{"compound": "CoRh2Pd2", "space_group": "I4/mmm", "system": "on the lattice of CoPt2Pd2", "method": "optPBE-vdW", "net spin moment [μB per atom]": 0.7}
{"compound": "RuCo2Ni", "space_group": "Cm, #8", "method": "PET-OMat-S (machine-learned potential)", "VRH shear modulus G [GPa]": 102.9, "VRH Young's modulus [GPa]": 257.1, "Voigt-Reuss-Hill Poisson ratio ν_VRH": 0.249, "polycrystalline longitudinal sound velocity [km s⁻¹]": 5.573, "vt (polycrystal) [km s⁻¹]": 3.221, "θD^el [K]": 470.0}
{"compound": "PbGe2Si5", "space_group": "Pmm2", "system": "at 2 GPa", "method": "DFT-PBEsol", "remark": "doubtful", "k at 589 nm": 1.206}
{"compound": "triiron boride", "space_group": "I-42m, #121", "method": "PET-OMat-S (machine-learned potential)", "elastic constant C44 [GPa]": 105.5, "Voigt-Reuss-Hill Poisson ratio ν_VRH": 0.249, "polycrystalline longitudinal sound velocity [km s⁻¹]": 6.177, "vt (polycrystal) [km s⁻¹]": 3.571, "θD^el [K]": 555.4, "measured": "Fe3B (amorphous): Poisson's ratio = 0.32 (293 K)"}
{"compound": "NiPt3O8", "space_group": "P-3m1, #164", "system": "+1.5% biaxial strain in the (0001) plane", "method": "rev-vdW-DF2", "volume [Å³ per atom]": 11}
{"compound": "Ca2NiO4", "space_group": "I4/mmm, #139", "system": "no spin", "method": "DFT-HSE06", "calculated VBM–CBM gap [eV]": 0.0}
{"compound": "NaMnAs", "space_group": "P4/nmm", "method": "HSE06+D3(BJ)", "remark": "not the ground state", "calculated VBM–CBM gap [eV]": 0.0}
{"compound": "orthorhombic SrCuO2", "system": "at 20 GPa", "method": "DFT-r2SCAN", "d_max from Cu to its first coordination shell [angstrom]": 1.907, "relative volume change [%]": -14.69}
{"compound": "TiNi3Ge2", "space_group": "P63/mmc, #194", "system": "-1.6% uniaxial strain along [0001]", "method": "DFT (LDA)", "density of states N(E) averaged over approximately EF ± 0.4 eV [states/eV per atom]": 0.700}
{"compound": "K2NaZnF6", "space_group": "I4/m, #87", "method": "TM", "remark": "doubtful", "ΔHf [eV/atom]": -2.5}
{"compound": "HfSi3C4", "space_group": "Amm2, #38", "system": "Amm2 order", "method": "M06-HF", "absorption edge at α = 10 μm⁻¹ [eV]": 7.592, "reflectance at 589 nm [%]": 15.82, "589 nm refractive index": 2.321, "k at 589 nm": 0.000, "193 nm refractive index": 2.732, "k at 193 nm": 0.000}
{"compound": "W3Mo4", "space_group": "Fmm2, #42", "system": "+0.8% uniaxial strain along [001]", "method": "DFT-r2SCAN", "d_max from W to its first coordination shell [angstrom]": 2.756, "mean lateral strain ε_lat [%]": -0.239}
{"compound": "C30H20OS", "space_group": "P-1, #2", "method": "HISS+SOC", "remark": "doubtful", "directionally averaged hole effective mass (harmonic mean) [m_e]": 2.586}
{"compound": "LiHg2TlTe4", "space_group": "P1, #1", "method": "PET-OMAD-S (machine-learned potential)", "volume [Å³ per atom]": 34}
{"compound": "In3Ga2P2As3", "space_group": "Cm", "method": "MACE-MPA-0 (machine-learned potential)", "bulk modulus B0 [GPa]": 61}
{"compound": "Pd2Pt2Al", "space_group": "I4/mmm", "system": "+3% uniaxial strain along [100]", "method": "MS-PBEl", "density of states N(E) averaged over approximately EF ± 0.2 eV [states/eV per atom]": 1.010}
{"compound": "Hf7Rh6", "space_group": "R-3m", "method": "DFT-r2SCAN", "ΔHf [eV/atom]": -0.7}
{"compound": "CaCuAuSn2", "space_group": "Cm, #8", "method": "DFT-PBEsol", "density of states N(E) averaged over approximately EF ± 0.4 eV [states/eV per atom]": 0.376, "relative energy vs. P2/c ordering [meV per atom]": -1.429}
{"compound": "HfTiO4", "space_group": "Pm", "system": "on the lattice of HfZrO4", "method": "QSGW", "calculated VBM–CBM gap [eV]": 4.6, "measured": "HfTiO4 (orthorhombic, Pbcn): optical gap = 3.42 eV (film, annealed, indirect allowed transition, XPS Hf:Ti 0.38:0.62, optical absorption)"}
{"compound": "Na2CuPS4", "space_group": "I-42m, #121", "method": "DFT-PBEsol", "ΔHf [eV/atom]": -0.6}
{"compound": "Sr2SnBr8", "space_group": "C2/m, #12", "method": "HLE17", "absorption edge at α = 10 μm⁻¹ [eV]": 2.767, "reflectance at 589 nm [%]": 11.57, "589 nm refractive index": 1.980, "k at 589 nm": 0.275, "193 nm refractive index": 2.416, "k at 193 nm": 0.631}
{"compound": "CrPt3S8", "space_group": "C2/m, #12", "method": "DFT-HSE06", "largest single-site spin moment (m_max) [μB]": 2.953}
{"compound": "D019 Fe3Ga", "space_group": "P63/mmc", "system": "+1% uniaxial strain along [0001]", "method": "CHGNet 0.3.0 (machine-learned potential)", "ΔE vs. the undeformed cell [meV per atom]": 0.469, "uniaxial stress (tension positive) [GPa]": 1.290}
{"compound": "C3H3N7S3", "space_group": "P-1, #2", "system": "at 1.5 GPa", "method": "PBEsol+D3", "calculated VBM–CBM gap [eV]": 0.7}
{"compound": "C2H2N2O", "space_group": "Pnma, #62", "system": "at 3 GPa", "method": "PBEsol+D4", "volume [Å³ per atom]": 9}
{"compound": "CSi5", "space_group": "P-3m1, #164", "method": "DFT-r2SCAN", "density ρ [g/cm³]": 2.362, "mean nearest-neighbour (NN) spacing [angstrom]": 2.163, "lattice parameter a [angstrom]": 3.728, "lattice constant c [angstrom]": 17.81, "mean distance between the carbon site and the 4 closest atoms [angstrom]": 2.119}
{"compound": "IGZO", "space_group": "R3m, #160", "system": "+4.5% shear strain between [11-20] and [1-100]", "method": "DFT-r2SCAN", "calculated VBM–CBM gap [eV]": 1.7, "measured": "unstrained InGaZnO4 (R-3m): band gap = 3.27 eV (powder, optical gap)"}
{"compound": "CuOF", "space_group": "C2/m, #12", "method": "HSE06+D3(BJ)", "remark": "doubtful: it includes the strain energy of another functional's geometry", "ΔHf [eV/atom]": -0.7}
{"compound": "NaLaZr2O6", "space_group": "P4/mmm", "method": "MACE-MPA-0 (machine-learned potential)", "elastic constant C44 [GPa]": 46.95, "Voigt-Reuss-Hill Poisson ratio ν_VRH": 0.317, "polycrystalline longitudinal sound velocity [km s⁻¹]": 7.130, "vt (polycrystal) [km s⁻¹]": 3.690, "θD^el [K]": 505.9}
{"compound": "NbGeC2", "space_group": "P3m1", "system": "+2% biaxial strain in the (0001) plane, other dimensions held", "method": "revTPSS", "density of states N(E) averaged over approximately EF ± 0.4 eV [states/eV per atom]": 0.323}
{"compound": "NaCuZrS3", "space_group": "Cmcm, #63", "method": "DFT-PBEsol", "volume [Å³ per atom]": 19}
{"compound": "AgCuZnSiTe4", "space_group": "I-4, #82", "method": "DFT-HSE06", "volume [Å³ per atom]": 28}